Computed values

According to r2SCAN+rVV10, Ca$_{4}$Au$_{2}$PbBi (No. 166) (remark: doubtful) has a DOS within ~0.2 eV of E$_{F}$ of 0.307 states/eV per atom.
According to WC, LiCuH$_{2}$ (No. 123) (remark: doubtful: it includes the strain energy of another functional's geometry) has a formation energy of -0.14 eV/atom.
According to LDA, In$_{5}$Ga$_{3}$Te$_{3}$Se$_{5}$ (No. 8) (-2% uniaxial deformation along [010]) has a volume of 28.5 A^3/atom.
According to PBEsol, Ge$_{3}$SnS$_{2}$Te$_{2}$ (No. 123) (under 0.5 GPa pressure) has a volume of 24.0 A^3/atom.
At the PET-OMat-S (machine-learned potential) level, tetragonal Zr$_{2}$Fe (+1% uniaxial deformation along [100]) shows a volume of 18.8 A^3/atom. As measured, unstrained Zr2Fe (I4/mcm) has a volume of 19.01 Å³/atom (diffraction).
At the revPBE level, LaYAl$_{2}$O$_{6}$ (No. 155) (-1% equibiaxial strain in (0001)) shows an electron effective mass of 1.22 m₀.
According to LDA, Ba$_{2}$ZrTiO$_{6}$ (No. 225) has a volume of 13.2 A^3/atom.
At the PBE+D3(BJ) level, NbPt$_{3}$S$_{6}$Se$_{2}$ (No. 10) (under 4 GPa pressure) shows a volume of 17.4 A^3/atom.
According to PBEsol, Ag3Sb (P-6m2) (-1% biaxial strain in the (0001) plane) has a volume of 19.0 A^3/atom. In the lab, unstrained Ag3Sb (Pmm2) shows a volume of 18.93 Å³/atom (diffraction).
According to PBE, an ultrathin sheet of iron(II) iodide (FeI$_{2}$) has a WF of 5.00 eV.
According to LDA, an ultrathin sheet of tantalum disulfide (TaS$_{2}$) has a WF of 6.19 eV.
According to HSE06@PBE, MgZn$_{3}$S$_{4}$ (No. 25) has a calculated band gap E$_{g}$ of 3.39 eV. In experiments on Zn0.75Mg0.25S (alloy, P63mc), the band gap is 3.95 eV (film, 300 K, optical transmission).